Simulation summary

| formula | symmetry | system | functional | remark | result | experimental value |
|---|---|---|---|---|---|---|
| dicobalt carbide (Co₂C) | Pnnm | -2.25% biaxial strain in the (001) plane | LAK | - | average volume per atom 9.0 A^3/atom | unstrained Co2C (Pnnm): volume 9.38 Å³/atom (diffraction) |
| Ti₅Rh₃ | P4/mmm | - | PET-OMat-S (machine-learned potential) | without LO-TO splitting | ω_max(Γ) 322 cm⁻¹ | - |